Calculated properties

| Crystal | Space group | System | Method | Remark | Result | experiment |
|---|---|---|---|---|---|---|
| (11-20) ordered In0.5Al0.5P0.5Sb0.5 surface | R3m | 8.5 Å thin film | r2SCAN | - | theoretical E_gap 1.39 eV | - |
| TiFeB2 | Pmn21 | (100) surface, 7.5 Å film | PET-OMat-S (machine-learned potential) | not the ground state | surface energy σ 2.99 J m⁻² | - |
| cadmium manganese telluride CdMnTe2 | Cm | neutral Te vacancy (V(Te)) (next to 1 Cd and 3 Mn), 32-atom supercell, elemental reference states | r2SCAN | doubtful: it includes the strain energy of another functional's geometry | E_form 3.00 eV | - |
| (110) CsCl-type potassium chloride surface | - | 16.3 Å thin film | HSE06@PBE | - | E_vac − E_CBM 1.08 eV | KCl (Fm-3m): electron affinity = 0.6 eV (published photoelectric threshold minus luminescence-excitation gap) |
| thallium cadmium tin telluride Tl2CdSnTe4 | I-42m | - | SevenNet-0 (machine-learned potential) | - | volume per atom 34.7 Å³ per atom | volume = 32.02 Å³/atom (175 K, diffraction) |
| (010) ordered Ta0.25Nb0.75As0.25P0.75 surface | Cm | 8.4 Å thin film | PBEsol | - | DOS within ~0.2 eV of EF 0.638 states/eV per atom | - |
| ordered Ta0.5Nb0.5C | R-3m | - | AM05 | - | DOS within ~0.4 eV of EF 0.344 states/eV per atom | - |
| O3-type sodium chromium disulfide | - | substitutional Br impurity at the S site (Br(S)), sublattice concentration 1/14 | r2SCAN | - | theoretical width of the largest electronic gap close to EF 1.357 eV; theoretical E_LUMO − E_HOMO 0.000 eV | - |
| scandium indium oxide ScInO3 | R-3 | (0001)-oriented surface, 14.5 Å thin film | PBE | - | average nearest-neighbour interatomic distance 2.079 Å; distance between the top and bottom atomic planes of the slab 12.45 Å; min. internuclear distance 2.004 Å | - |
| ordered Sr0.5Ca0.5Zn2P2 | P-1 | substitutional Ag impurity at the Zn site (Ag(Zn)) (site 2 of 2), sublattice concentration 1/12 | r2SCAN | - | a 4.059 Å; unit-cell edge length b 7.017 Å; c-axis length 8.090 Å; average distance from the dopant site to its 4 nearest neighbors 2.542 Å; relative change in volume per atom 0.629 % | - |
| (11-20) ordered In0.5Al0.5Sb surface | P3m1 | 8.9 Å thin film | PBEsol | - | ionization energy 4.92 eV | - |
| vanadium tungsten nitride VWN2 | P-6m2 | substitutional O impurity at the N site (O(N)), x_O = 12.5% | PBE | - | a 2.832 Å; c-axis length 5.555 Å; average distance from the dopant site to its 6 nearest neighbors 2.189 Å; relative change in volume per atom 0.805 % | - |
| Ag5InSn2 | Pmm2 | Ga substituting for Sn (site 2 of 2), 25% Ga | PBE | - | a 4.801 Å; unit-cell edge length b 6.394 Å; c-axis length 5.266 Å; average distance from the dopant site to its 12 nearest neighbors 2.982 Å; relative change in volume per atom -2.236 % | - |
| elemental mercury | - | film with its surfaces parallel to the (001) planes, ~8 Å thick | WC | - | E_vac − E_CBM 4.04 eV | - |
| antimony | - | film with its surfaces parallel to the (0001) planes, ~15 Å thick | AM05 | - | E_vac − EF 4.14 eV | - |
| (10-10) L11 NiCu surface | - | 4.9 Å thin film | LDA | - | average nearest-neighbour interatomic distance 2.378 Å; distance between the top and bottom atomic planes of the slab 4.148 Å; min. internuclear distance 2.325 Å | - |